Formula & Space group & Case & measured & Functional & Remark & Result \\
\hline
CaPbF6 (calcium lead fluoride) & Fm-3m & at 8 GPa & - & evGW0@PBEsol & - & theoretical direct band gap 8.500 eV \\
zinc-blende ZnSe & F-43m & at 0.5 GPa & ZnSe (F-43m) at ambient pressure: electronic permittivity = 5.9, refractive index = 2.44 (at 2000 nm, 298 K) & DFT (r2SCAN) & - & ε∞ (isotropic average) 6.398; long-wavelength index of refraction (isotropic average) 2.529; extraordinary minus ordinary refractive index 0.000 \\
MgBeGe2P4 & I-4 & +1% biaxial strain in the (110) plane & - & PET-OMAD-S (machine-learned potential) & - & V/N 19.8 Å³/atom \\
Zr2Al intermetallic & I4/mcm & +1.5% uniaxial strain along [100] & - & DFT (LDA) & - & DOS within ~0.2 eV of EF 1.191 states/eV per atom \\
Ba2Sb2O7 & Imma & - & - & r²SCAN+D3(BJ) & - & theoretical direct band gap 2.298 eV \\
Nb3V2Cr intermetallic & P2/m & - & - & vdW-DF2 & - & DOS within ~0.4 eV of EF 1.540 states/eV per atom \\
V2Mn3Al intermetallic & Cmmm & +1.6% uniaxial strain along [100], other dimensions held & - & DFT (r2SCAN) & doubtful & total magnetic moment per atom 0.68 μ_B/atom \\
Zn3Al intermetallic & P6_3/mmc & - & - & DFT (PBEsol) & - & formation enthalpy 0.05 eV atom⁻¹ \\
MgCd2STe2 & C2 & - & - & DFT (PBEsol) & - & maximum zone-centre vibrational frequency of the computational cell 291.7 cm^-1 \\
ScGaO3 (scandium gallium oxide) & R-3 & - & - & SCAN & doubtful: it includes the strain energy of another functional's geometry & formation enthalpy -2.97 eV atom⁻¹ \\
TiCr2 & Fd-3m & +2.25% shear strain between [001] and [110] & - & DFT (r2SCAN) & - & DOS within ~0.2 eV of EF 0.484 states/eV per atom; strain energy 1.842 meV atom⁻¹; shearing stress 1.947 GPa \\
BaNi2Si2O7 & I4/mmm & - & - & SevenNet-0 (machine-learned potential) & not the ground state; without LO-TO splitting & highest-frequency Γ mode without LO–TO splitting 762 cm^-1 \\